DFT results

[HSE06 with spin-orbit coupling where it matters, at 300 K] InGa₇As₈ (indium gallium arsenide) (F4̄3m, #216): m*_DOS,h (HSE06) = 0.64 m₀
[r2SCAN] LaIr₃Ge₂ (lanthanum iridium germanide) (P6/mmm, #191): square root of the Fermi-surface average of v_F² = 7.97 10⁵ m/s, intraband plasma frequency for a-axis polarisation = 2.92 eV, ωp (E ∥ b) = 2.92 eV, ωp,c = 7.47 eV
[r2SCAN] Fe11Os5 (P4/mmm), (101) surface: specific surface energy = 2.81 J/m²
[r2SCAN] K₄BaNb₅O₁₅ (potassium barium niobium oxide) (P4/mmm, #123): compression modulus = 185 GPa
[r2SCAN] ZnIn₂PbP₄ (zinc indium lead phosphide) (I4̄2m, #121), (001) face: specific surface energy = 0.70 J/m²
[PBEsol] HfPtGe (hafnium platinum germanide) (Pnma, #62), (101) face: work function φ = 4.07 eV
[r2SCAN] Sr₂W₂N₅ (strontium tungsten nitride) (C2/m, #12), V_N (q = 0): change in net spin moment caused by a single vacancy = 0.63 μB
[r2SCAN] LaMg₃Sb₃ (lanthanum magnesium antimonide) (R3̄, #148), (112̄3) face (remark: on (11−23), with the saddle 0.10 eV below the gas): r²SCAN barrier height Eb for dissociative chemisorption of gaseous H₂O = 0.00 eV
[a hybrid's calculation of manganese's light (HSE06 ΔSCF on r2SCAN+U's structure, scaled to measurement)] Al₂CaS₂Se₂ (Cccm, #66): photon energy of Mn(II) emission = 2.155 eV
[r2SCAN+rVV10] AsCu₃Te₄ (I4̄2m, #121): compression modulus = 60 GPa
[DD-r2SCANH with spin-orbit coupling] BaZn2O3 (Immm): difference between the lowest direct and fundamental band gaps (E_dir − Eg) in DD-r2SCANH = 0.55 eV
[r2SCAN] Mn-Co compound Mn₄Co₃ (R3̄, #148): magnetization M = 1.87 μ_B/atom
[r2SCANh] Zn₈Ti₇MoN₁₆ (zinc titanium molybdenum nitride) (P1, #1): largest atomic magnetic moment = 0.88 μB, spontaneous magnetization = 0.00 T, energy of the lowest non-ferromagnetic order relative to the ferromagnetic state = -1 meV per magnetic atom
[r2SCAN] C₂NOScZr₃ (Pm, #6): compression modulus = 220 GPa
[r2SCAN] KSrFe₄As₄ (potassium strontium iron arsenide) (P4/mmm, #123): compression modulus = 46 GPa
[r2SCAN+rVV10] PaB4 (P4/mbm), (111) surface: specific surface energy = 2.74 J/m²